{"compound": "wulfenite (PbMoO4)", "space_group": "I41/a", "method": "GGA-PBEsol", "compression modulus [GPa]": 75, "experiment": "bulk modulus = 70.8 GPa (wulfenite, single crystal, 298 K, adiabatic)"}
{"compound": "L12 Rh3Hf", "method": "PET-OMAD-S (machine-learned potential)", "compression modulus [GPa]": 222}
{"compound": "ZrHfCN", "space_group": "#156", "method": "SevenNet-l3i5 (machine-learned potential)", "compression modulus [GPa]": 237}
{"compound": "B19 Mg0.5Cd0.5", "method": "PET-OMAD-S (machine-learned potential)", "compression modulus [GPa]": 49}
{"compound": "beryllium", "space_group": "#194", "method": "GGA-PBEsol", "compression modulus [GPa]": 124, "experiment": "bulk modulus = 109.9 GPa (hexagonal close-packed (alpha), 300 K, synchrotron x-ray diffraction in diamond anvil cell)"}
{"compound": "Al4Ru3Co", "space_group": "#229", "method": "GGA-PBEsol", "compression modulus [GPa]": 212}
{"compound": "InSc2N3", "space_group": "#139", "system": "+2.4% axial strain in the [001] direction", "method": "GGA-PBEsol", "compression modulus [GPa]": 186}
{"compound": "InGaP2", "space_group": "P3m1", "system": "+3.6% uniaxial strain along [0001]", "method": "GGA-PBEsol", "compression modulus [GPa]": 65}
{"compound": "Al3RhCo2", "space_group": "#164", "method": "GGA-PBEsol", "compression modulus [GPa]": 199}
{"compound": "InNaSe2", "space_group": "#166", "system": "biaxial ε_∥ = +1.2%, (0001) plane", "method": "GGA-PBEsol", "compression modulus [GPa]": 39}
{"compound": "ordered CsI0.75Br0.25", "space_group": "#229", "method": "GGA-PBEsol", "compression modulus [GPa]": 13}
{"compound": "magnesium cyanamide", "space_group": "#166", "method": "GGA-PBEsol", "compression modulus [GPa]": 104}
{"compound": "Ga2BAs2Sb", "space_group": "#119", "method": "PET-OMAD-S (machine-learned potential)", "compression modulus [GPa]": 74}
{"compound": "galena (lead(II) sulfide)", "system": "starting from the halite prototype", "method": "PET-OMAD-S (machine-learned potential)", "compression modulus [GPa]": 53, "experiment": "bulk modulus = 51 GPa (alpha, rock salt (B1), angle-dispersive powder XRD in DAC)"}
{"compound": "ordered Mg2Si0.5Ge0.5", "space_group": "#123", "method": "GGA-PBEsol", "compression modulus [GPa]": 54}
{"compound": "B20 PtAl", "space_group": "P213", "method": "GGA-PBEsol", "compression modulus [GPa]": 204}
{"compound": "NiHfGe", "space_group": "#216", "method": "GGA-PBE", "compression modulus [GPa]": 144}
{"compound": "niobium phosphide", "space_group": "#109", "method": "GGA-PBEsol", "compression modulus [GPa]": 203, "experiment": "bulk modulus = 207 GPa (synchrotron XRD in a diamond anvil cell)"}
{"compound": "B1 potassium fluoride", "system": "10 GPa", "method": "GGA-PBEsol", "compression modulus [GPa]": 80, "experiment": "KF (rocksalt, Fm-3m) at ambient pressure: bulk modulus = 31 GPa (adiabatic)"}
{"compound": "HfPd2", "space_group": "I4/mmm", "method": "GGA-PBEsol", "compression modulus [GPa]": 181}
{"compound": "Mg3CaO4", "space_group": "#221", "method": "PET-OMAD-S (machine-learned potential)", "compression modulus [GPa]": 142}
{"compound": "L21 AlCu2Ti", "method": "GGA-PBEsol", "compression modulus [GPa]": 148}
{"compound": "ordered Sn0.375Si0.625", "space_group": "#215", "method": "GGA-PBEsol", "compression modulus [GPa]": 68}
{"compound": "ZnAlRh2", "space_group": "#123", "method": "PET-OMAD-S (machine-learned potential)", "compression modulus [GPa]": 191}